First-principles data

PbSi7C2Ge6 (space group Imm2), -0.8% [001] uniaxial strain | PBEsol (remark: without LO-TO splitting) | highest phonon wavenumber at q = 0 (without LO–TO splitting) 627 cm^-1
Nb2Pd (space group I4/mcm) | MACE-MPA-0 (machine-learned potential) (remark: without LO-TO splitting) | highest phonon wavenumber at q = 0 (without LO–TO splitting) 254 cm^-1
RhPdZn2 (space group P4/mmm) | PET-OMAD-S (machine-learned potential) (remark: without LO-TO splitting) | highest phonon wavenumber at q = 0 (without LO–TO splitting) 240 cm^-1
SnPbGe2Te6 (space group P312), +1% equibiaxial strain in (0001) | rVV10 (remark: without LO-TO splitting) | highest phonon wavenumber at q = 0 (without LO–TO splitting) 245 cm^-1
Ni3SnN (space group Pm-3m) | optB88-vdW (remark: without LO-TO splitting) | highest phonon wavenumber at q = 0 (without LO–TO splitting) 479 cm^-1
In2GeBi2 (space group C2/m) | PET-OMat-S (machine-learned potential) (remark: without LO-TO splitting) | highest phonon wavenumber at q = 0 (without LO–TO splitting) 110 cm^-1
rhombohedral Al4C3 (space group R-3m) | PBEsol (remark: without LO-TO splitting) | highest phonon wavenumber at q = 0 (without LO–TO splitting) 858 cm^-1; vs expt.: highest zone-centre phonon = 864 cm⁻¹ (the highest of six Raman-active modes, at room temperature, by Raman spectroscopy, on a powder)
RbIrF6 (space group R-3m), with the lattice vectors of KIrF6 | PBEsol (remark: without LO-TO splitting) | highest phonon wavenumber at q = 0 (without LO–TO splitting) 657 cm^-1
ZrTaSn (space group P4/nmm) | PBEsol (remark: without LO-TO splitting) | highest phonon wavenumber at q = 0 (without LO–TO splitting) 218 cm^-1
Al2SiTe (space group I-42d), +1.5% [001]/[100] shear strain | r²SCAN (remark: without LO-TO splitting) | highest phonon wavenumber at q = 0 (without LO–TO splitting) 470 cm^-1
Ti4Ta4Se3S (space group I4mm) | rVV10 (remark: without LO-TO splitting) | highest phonon wavenumber at q = 0 (without LO–TO splitting) 312 cm^-1
InSe (space group C2/m), -1.5% [001] uniaxial strain | r2SCAN+D3(BJ) (remark: doubtful: it relaxed to a cell whose proportions differ from the given one's by over 8%; without LO-TO splitting) | highest phonon wavenumber at q = 0 (without LO–TO splitting) 221 cm^-1; vs expt.: unstrained InSe (γ (3R), R3m): highest zone-centre phonon = 225 cm⁻¹ (single crystal, A1 nonpolar mode, Raman scattering)